First-principles data

Task: estimate the PBEsol result for silver indium selenide [P3m1, no. 156].
Answer: lowest optical phonon at the zone centre (negative if imaginary) 24.86 cm⁻¹

Q: What does HSE06+D3 give for fcc argon (+1.6% (111) biaxial strain, out-of-plane dimension fixed)?
A: The computed band gap is 10.2 eV.
In experiments on unstrained Ar (fcc, Fm-3m), the band gap is 14.19 eV.

Q: What does r2SCAN give for HfO<sub>3</sub> [R-3m, no. 166]?
A: The volume is 17 Å³ per atom.

Task: estimate the PET-OMAD-S (machine-learned potential) result for MgCdZn<sub>4</sub>S<sub>6</sub> [P3m1, no. 156].
Answer: shear modulus (Hill average) 25.86 GPa, Young's modulus (Hill average) 68.92 GPa, elastic constant C11 104.0 GPa, elastic constant C12 53.08 GPa, elastic constant C13 43.75 GPa and elastic constant C33 129.8 GPa

Task: estimate the r2SCAN result for SrCaNi<sub>4</sub>F<sub>12</sub> [C2/m, no. 12] (under biaxial strain of +1% in the (001) plane).
Answer: computed band gap 3.3 eV

Q: What does HSE06 give for SrGaBi<sub>2</sub> [P4/mmm, no. 123]?
A: The computed band gap is 0.0 eV.

Q: What does PBEsol+DMFT give for Ru4SiGe [Pmc21]?
A: The largest lasting moment of a d shell in the paramagnet is 0.119 μB, the largest instantaneous moment of a d shell is 1.515 μB and the mass enhancement of the quasiparticles is 1.191.

Task: estimate the r2SCAN result for MnFe<sub>3</sub>Pt<sub>12</sub> [Im-3m, no. 229] (remark: not the ground state).
Answer: computed band gap 0.0 eV

Task: estimate the PBEsol result for Ru<sub>2</sub>RhNi<sub>2</sub>Ga<sub>5</sub> [R-3m, no. 166] (uniaxial strain ∥ [0001]: +0.5%).
Answer: reflectance at 589 nm 47.63 %, refractive index at 589 nm 2.868, extinction coefficient at 589 nm 2.635, refractive index at 193 nm 2.467 and extinction coefficient at 193 nm 2.455

Q: What does r2SCAN give for Sc4Ag2PdAl [R-3m]?
A: The density of states within about 0.2 eV of the Fermi level is 0.711 states/eV per atom, the shear modulus (Hill average) is 35.95 GPa, the Young's modulus (Hill average) is 95.63 GPa, the elastic constant C11 is 147.3 GPa, the elastic constant C12 is 77.10 GPa and the elastic constant C13 is 56.23 GPa.

Task: estimate the r²SCAN+D3(BJ) result for carbon tetrafluoride [C2/c, no. 15] (remark: doubtful).
Answer: volume 13 Å³ per atom
In experiments on it, the volume is 13.32 Å³/atom (diffraction).

Task: estimate the PBEsol result for AlGaN<sub>2</sub> [P3m1, no. 156] (uniaxial strain ∥ [0001]: +1.2%).
Answer: static dielectric constant 10